At the BLYP level, Pd5NiGe3 (space group Amm2) shows a density of states within about 0.2 eV of the Fermi level of 0.244 states/eV per atom.

According to PBE, NbCo2Ga (space group P4/mmm) has a density of states within about 0.2 eV of the Fermi level of 0.737 states/eV per atom and a mean Fermi velocity of 3.807 10⁵ m/s.

According to LDA, ZnMnSeTe (space group R-3m) has a density of states within about 0.2 eV of the Fermi level of 0.513 states/eV per atom, a spin polarisation near the Fermi level of -5.93 % and a largest spin moment on one atom of 3.768 μB.

According to LDA, PtNi3Si4 (space group Pm) ([100]–[010] shear strain: +1.12%) has a density of states within about 0.2 eV of the Fermi level of 0.272 states/eV per atom, an energy relative to the unstrained cell of 0.619 meV/atom and a shear stress of 1.431 GPa.

According to LDA, CrFeB4 (space group P-6m2) (-2% [1-100] uniaxial strain) has a density of states within about 0.2 eV of the Fermi level of 0.468 states/eV per atom.

At the PBE level, Pt (space group Fm-3m) shows a density of states within about 0.2 eV of the Fermi level of 1.873 states/eV per atom, a mean Fermi velocity of 4.122 10⁵ m/s, a shear modulus (Hill average) of 52.83 GPa, a Young's modulus (Hill average) of 148.0 GPa, an elastic constant C11 of 307.1 GPa and an elastic constant C12 of 220.2 GPa. In experiments on it, the shear modulus is 64 GPa (approximate, depends on sample preparation), the Young's modulus is 170 GPa (fcc), the C11 is 346.7 GPa (fcc, 298 K) and the C12 is 251 GPa (fcc).

According to PBEsol, TiVGe2 (space group Pmmm) (at 4.5 GPa) has a density of states within about 0.2 eV of the Fermi level of 0.699 states/eV per atom.

At the PBEsol level, BaSrNiAsO6 (space group F-43m) (remark: doubtful) shows a density of states within about 0.2 eV of the Fermi level of 0.374 states/eV per atom.

According to PBE, cubic perovskite cesium copper trichloride has a density of states within about 0.2 eV of the Fermi level of 0.359 states/eV per atom.

According to r2SCAN, CoCu (space group Pm-3m) has a density of states within about 0.2 eV of the Fermi level of 0.825 states/eV per atom, a mean Fermi velocity of 3.621 10⁵ m/s, a spin polarisation near the Fermi level of -65.60 % and a largest spin moment on one atom of 1.886 μB.

According to LDA, SbNiSe3 (space group C2/m) (external pressure of 4.5 GPa) has a density of states within about 0.2 eV of the Fermi level of 0.584 states/eV per atom.

At the LDA level, NbMo3 (space group P2/m) shows a density of states within about 0.2 eV of the Fermi level of 0.502 states/eV per atom and a mean Fermi velocity of 7.324 10⁵ m/s.

According to PBEsol+SOC, Ni (space group I4/mmm) has a density of states within about 0.2 eV of the Fermi level of 1.414 states/eV per atom, a mean Fermi velocity of 3.052 10⁵ m/s and a largest spin moment on one atom of 0.594 μB. Experiment gives Ni (Fm-3m) an ordered moment of 0.62 μB (for Ni, neutron scattering).

According to PBEsol, Co4HfZrSi4 (space group Cmmm) (+3% isotropic strain within the (001) plane) has a density of states within about 0.2 eV of the Fermi level of 0.549 states/eV per atom, an energy relative to the unstrained cell of 29.24 meV/atom and a mean in-plane stress, positive in tension of 11.51 GPa.

According to WC, WMoN2 (space group Pmm2) (+1.5% [100] uniaxial strain) has a density of states within about 0.2 eV of the Fermi level of 0.532 states/eV per atom and a mean Fermi velocity of 5.320 10⁵ m/s.

At the revPBE level, SrZr3O6 (space group R32) (cell parameters taken from SrTi3O6) shows a density of states within about 0.2 eV of the Fermi level of 0.616 states/eV per atom.

At the WC level, PtCoO2 (space group R-3m) (remark: doubtful) shows a density of states within about 0.2 eV of the Fermi level of 0.159 states/eV per atom.

At the PBEsol level, MnS (space group P63/mmc) (at 7.5 GPa) shows a density of states within about 0.2 eV of the Fermi level of 0.424 states/eV per atom and a largest spin moment on one atom of 2.297 μB. When MnS (α, Fm-3m) at ambient pressure is measured, the ordered moment is 5 μB (for Mn, low temperature, neutron diffraction).

At the PBE level, Ti4WC5 (space group R-3m) shows a density of states within about 0.2 eV of the Fermi level of 0.246 states/eV per atom.

At the vdW-DF2 level, AgAu2 (space group Cmcm) (+0.5% isotropic strain within the (001) plane) shows a density of states within about 0.2 eV of the Fermi level of 0.274 states/eV per atom.

At the LDA level, ZnTiRh2 (space group Fm-3m) (remark: doubtful) shows a density of states within about 0.2 eV of the Fermi level of 0.145 states/eV per atom.

According to rSCAN, K2AuGaH6 (space group Fm-3m) (external pressure of 3 GPa) has a density of states within about 0.2 eV of the Fermi level of 0.114 states/eV per atom.

According to WC, MgPd2Sn2 (space group P4/nmm) (remark: doubtful) has a density of states within about 0.2 eV of the Fermi level of 0.410 states/eV per atom.

According to PBEsol, a 2D sheet of GeMoTe3 (remark: not the ground state) has a density of states within about 0.2 eV of the Fermi level of 0.561 states/eV per atom and a spin polarisation near the Fermi level of 70.28 %.

According to LDA, Li2Pt (space group P6/mmm) (remark: doubtful) has a density of states within about 0.2 eV of the Fermi level of 0.232 states/eV per atom.

According to r2SCAN+D4, Na2NI (space group P-6m2) (cell parameters taken from Na2NBr) has a density of states within about 0.2 eV of the Fermi level of 0.377 states/eV per atom.

At the WC level, TaNbN2 (space group P4/mmm) (remark: doubtful) shows a density of states within about 0.2 eV of the Fermi level of 0.447 states/eV per atom.

At the PBEsol+SOC level, NiMo (space group P4/mmm) shows a density of states within about 0.2 eV of the Fermi level of 1.094 states/eV per atom and a mean Fermi velocity of 3.897 10⁵ m/s.

At the LDA level, a sheet of ReSeTe shows a density of states within about 0.2 eV of the Fermi level of 0.872 states/eV per atom.

At the LDA level, Ba2TiMoO6 (space group I4/mmm) (cell parameters taken from Sr2TiMoO6) shows a density of states within about 0.2 eV of the Fermi level of 0.283 states/eV per atom.

At the LDA level, In2GaAs2Sb (space group P3m1) shows a density of states within about 0.2 eV of the Fermi level of 0.065 states/eV per atom.

At the LDA level, CrTiCN (space group P4/mmm) (remark: not the ground state) shows a density of states within about 0.2 eV of the Fermi level of 0.824 states/eV per atom, a mean Fermi velocity of 2.994 10⁵ m/s, a spin polarisation near the Fermi level of 41.18 % and a largest spin moment on one atom of 1.326 μB.